Computed values

Formula & Symmetry & Case & Method & Remark & Result & expt. \\
\hline
trigonal Sr$_3$PbSn$_2$O$_9$ & P-3m1, #164 & at a pressure of 4 GPa & CHGNet 0.3.0 (machine-learned potential) & - & mean atomic volume 14.2 A^3/atom & - \\
orthorhombic AgAuGa$_2$Se$_4$ & Aem2, #39 & - & optPBE-vdW & doubtful: it includes the strain energy of another functional's geometry & energy relative to the ordered I-4 structure 34.26 meV/atom & - \\
Sc4NiPt3Cu4Sn4 & P-43m & - & WC & - & D(E) averaged from about 0.4 eV below to about 0.4 eV above E$_F$ 0.376 states/eV per atom & - \\
tetragonal YbLa$_2$O$_4$I & P4/mmm, #123 & - & PBEsol & without LO-TO splitting & highest phonon wavenumber at q = 0 (without LO–TO splitting) 477 cm⁻¹ & - \\
orthorhombic SiSeS & Pbcm, #57 & 67% unlike-species pairs, Pbcm ordering & HSE06+D3 & - & mean atomic volume 28.1 A^3/atom & - \\
trigonal ordered CdSe$_{0.5}$Te$_{0.5}$ & P3m1, #156 & biaxially strained by +3% in the (11-20) plane & PBEsol & - & total energy per atom referenced to zero strain 11.08 meV/atom; average in-plane stress (tensile positive) 1.981 GPa & - \\
monoclinic chromium vanadate & C2/m, #12 & - & evGW@r²SCAN & - & calculated VBM–CBM gap 2.53 eV & CrVO4 (Cmcm): optical gap 2.62 eV (from a Tauc plot for direct transitions, at room temperature, by optical absorption, on a pressed polycrystalline pellet) \\
wurtzite BeO & P63mc & - & MS1 & - & mean atomic volume 6.9 A^3/atom & volume 6.90 Å³/atom (diffraction) \\
cubic Cu$_7$Ag & Fm-3m, #225 & constrained to the Pd$_7$Ag lattice & GFN1-xTB (tight binding) & - & G$_H$ 12.23 GPa; modulus of elasticity (Hill average) 33.73 GPa; elastic tensor component C$_{11}$ 58.58 GPa; elastic tensor component C$_{12}$ 40.48 GPa; elastic tensor component C$_{44}$ 14.96 GPa; Poisson's ratio (Hill) 0.379 & - \\
monoclinic Pb$_4$Bi$_4$Se$_5$Te$_5$ & Pm, #6 & +2.4% (001) biaxial strain, out-of-plane dimension fixed & r²SCAN+rVV10 & - & total energy per atom referenced to zero strain 10.55 meV/atom; average in-plane stress (tensile positive) 2.129 GPa & - \\
tetragonal Ag$_3$CuS$_2$ & I4$_1$/a, #88 & biaxially strained by +1.6% in the (001) plane & r²SCAN & - & E$_{onset}$ (α = 10 μm⁻¹) 2.112 eV; power reflection coefficient at 589 nm 33.88 %; index of refraction n for 589 nm light 3.726; index of refraction n for 193 nm light 1.688; extinction coefficient at 193 nm 1.684 & - \\
trigonal NbMoSiC$_3$ & P3m1, #156 & 21% unlike-species pairs, P3m1 ordering & PET-OMat-S (machine-learned potential) & - & mean atomic volume 12.6 A^3/atom & - \\
chalcostibite copper antimony disulfide & - & - & LAK & - & calculated lowest direct bandgap 1.360 eV & smallest direct gap 1.45 eV (powder, diffuse reflectance) \\
LaFeNb2O7Br & P4/mmm & - & PBEsol+DMFT & - & maximum PM-phase persistent d-shell moment 3.812 Bohr magnetons; largest instantaneous d-electron local moment 3.842 Bohr magnetons & - \\
trigonal zinc hexafluorogermanate & P-31c, #163 & - & r²SCAN & - & effective mass of electrons 0.51 m_e & - \\
tetragonal Ca$_2$Ag$_8$BiSb & P-4m2, #115 & applied [100]–[001] shear of +6.75% & PBEsol & - & D(E) averaged from about 0.4 eV below to about 0.4 eV above E$_F$ 0.335 states/eV per atom; total energy per atom referenced to zero strain 10.08 meV/atom; σ$_{shear}$ 2.272 GPa & - \\
L12 ScIr$_3$ & - & at a pressure of 2 GPa & r²SCAN & - & elastic tensor component C$_{44}$ 184.6 GPa; Poisson's ratio (Hill) 0.303; polycrystalline longitudinal sound velocity 5.045 km/s; polycrystalline transverse sound velocity 2.684 km/s; θ$_D$ from elastic constants 362.6 K & - \\
trigonal Pt$_2$Co$_3$Si$_4$ & P3m1, #156 & - & r²SCAN & - & mean atomic volume 13.6 A^3/atom & - \\
KGaS2 & I-42d & - & PET-OMAD-S (machine-learned potential) & without LO-TO splitting & highest phonon wavenumber at q = 0 (without LO–TO splitting) 366 cm⁻¹ & - \\
triclinic Cd$_2$Mn$_2$SSe$_3$ & P1, #1 & +2.4% strain along the [001] axis, no transverse cell relaxation & PBEsol & - & effective mass of electrons 0.19 m_e & - \\
CdAl2O4 & P21/m & - & LDA & - & effective mass of electrons 0.36 m_e & - \\
GdCu2 & Imma & +3% biaxial strain in the (001) plane & HSE06 & - & D(E) averaged from about 0.2 eV below to about 0.2 eV above E$_F$ 0.544 states/eV per atom; electron spin polarization in an energy window around E$_F$ 10.44 %; highest spin moment of any atom 7.176 Bohr magnetons & - \\
RbGaTe2 & Ama2 & - & LDA & - & directionally averaged hole effective mass (harmonic mean) 0.807 m_e & - \\
monoclinic Cd$_3$Zn$_3$S$_2$Se$_4$ & Cm, #8 & - & MACE-MPA-0 (machine-learned potential) & without LO-TO splitting & highest phonon wavenumber at q = 0 (without LO–TO splitting) 276 cm⁻¹ & - \\